Computed values

crystal, symmetry, case, method, remark, result, lab value
CuSn4, Ccce, -, vdW-DF, -, formation energy 0.13 eV/atom, -
monoclinic Na2CoAlO4, C2/m, -, DFT-PBEsol, -, lowest optical phonon at the zone centre (negative if imaginary) 192.9 cm⁻¹, -
wurtzite ZnS, P63mc, -, PET-OMAD-S (machine-learned potential), -, elastic constant C44 29.50 GPa, C44 28.6 GPa
CuTeMoO6, -, 2D slab, DFT-r2SCAN, -, largest spin moment on one atom 0.698 μB, -
Na2Mn2AsSb, P4mm, -, PET-OMat-S (machine-learned potential), doubtful: it relaxed to a cell whose proportions differ from the given one's by over 8%, shear modulus (Hill average) 16.17 GPa; Young's modulus (Hill average) 42.50 GPa; Poisson's ratio (Hill average) 0.315; longitudinal speed of sound in a polycrystal 3.523 km/s; transverse speed of sound in a polycrystal 1.833 km/s; elastic Debye temperature 223.9 K, -
tetragonal calcium titanate, I4/mcm, -3% uniaxial strain along [110], DFT-PBEsol, -, computed smallest direct gap 2.249 eV, "unstrained CaTiO3 (orthorhombic perovskite, Pnma): smallest direct gap 3.5 eV (Gamma-Gamma, approximate)"
monoclinic SnPbSi2O8, Pm, -, DFT-PBEsol, -, formation energy -1.91 eV/atom, -
rhombohedral VTiCN, R3m, -1% uniaxial strain along [1-100], DFT-PBEsol, -, computed band gap 0.00 eV, -
wurtzite aluminum phosphide, -, +3% uniaxial strain along [1-100], r2SCAN+D3(BJ)-ATM, -, "energy relative to the unstrained cell 7.786 meV/atom; uniaxial stress, positive in tension 4.112 GPa", -
monoclinic Ta2Nb4AsP5, Cm, -1% uniaxial strain along [001], DFT-PBE, -, volume 16.2 Å³/atom, -
orthorhombic YAlBN3, Cmcm, -, rev-vdW-DF2, -, hole mass (harmonic mean over directions) 0.894 m_e, -
orthorhombic LaAlO3 (lanthanum aluminate), Imma, at 3 GPa, DFT-PBEsol, -, volume 10.6 Å³/atom, LaAlO3 (Pm-3m) at ambient pressure: volume 11.08 Å³/atom (diffraction)
HfO2, Pca21, -, PW91, doubtful: it includes the strain energy of another functional's geometry, energy relative to the P21/c structure 21.63 meV/atom, -
rhombohedral LaBiAl2O6, R32, -, DFT-PBE, -, lowest optical phonon at the zone centre (negative if imaginary) -87.64 cm⁻¹, -
LiNaO, P4/nmm, -2.4% biaxial strain in the (001) plane, PBE0@PBE, -, computed band gap 5.91 eV, -
GaBPSb, P3m1, -, DFT (LDA), -, bulk modulus 97 GPa, -
rhombohedral Al2SbBi, R3m, -, MACE-MPA-0 (machine-learned potential), -, lowest optical phonon at the zone centre (negative if imaginary) 49.19 cm⁻¹, -
Ba2PbSnO6, P4/mmm, -1% uniaxial strain along [110], DFT-PBEsol, -, "energy relative to the unstrained cell 1.184 meV/atom; uniaxial stress, positive in tension -2.349 GPa", -
orthorhombic ScFeTa2O8, Imm2, on the lattice of ScAlTa2O8, DFT-PBE, -, mean distance to the nearest neighbour 1.974 Å; mean distance from the Fe site to its 6 nearest neighbours 2.026 Å, -
monoclinic Li4RuMnO6, C2, -, PBE+U, -, net magnetic moment 0.08 μB/atom, -
hexagonal ReSTe, P-6m2, at 2 GPa, PBE+D3(BJ), -, density of states within about 0.2 eV of the Fermi level 0.876 states/eV per atom, -
vacancy-ordered layered perovskite cesium bismuth bromide, -, +3% uniaxial strain along [1-100], DFT-PBEsol, -, volume 38.5 Å³/atom, unstrained Cs3Bi2Br9 (P-3m1): volume 38.79 Å³/atom (diffraction)
trigonal Pt3TeSe5, P3m1, +1.5% biaxial strain in the (0001) plane, DFT-PBE, "doubtful: the average over energy may be far from the value at the Fermi level itself, and can even change the other way", density of states within about 0.2 eV of the Fermi level 0.271 states/eV per atom, -
beta-copper pyrophosphate, -, -, DFT-PBEsol, -, net magnetic moment 0.17 μB/atom, -
rhombohedral PbSnP2, R3m, -, PBE+D3(BJ), -, volume 30.5 Å³/atom, -
trigonal TiSiC2, P3m1, -, DFT-HSE06, -, computed smallest direct gap 1.682 eV, -
trigonal Zn2SeS, P3m1, P3m1 order with 12% unlike pairs, DFT-PBEsol, -, energy relative to the P3m1 order with 25% unlike pairs -0.194 meV/atom, -
tetragonal MnFePdNi, P4mm, -, DFT-PBE, -, computed band gap 0.00 eV, -
tetragonal Mn3Ga, -, +3% uniaxial strain along [100], DFT-PBE, -, net magnetic moment 0.42 μB/atom, "unstrained Mn3Ga (D022, I4/mmm): saturation moment per atom 0.26 μB"
CuAu-ordered GaAlN2, -, -, DFT-PBE, -, volume 11.2 Å³/atom, -
vanadium dioxide(B), C2/m, -, SCAN, -, net magnetic moment 0.33 μB/atom, -
tetragonal KLaCr2O6, P4/mmm, at 2 GPa, DFT-PBEsol, -, net magnetic moment 0.40 μB/atom, -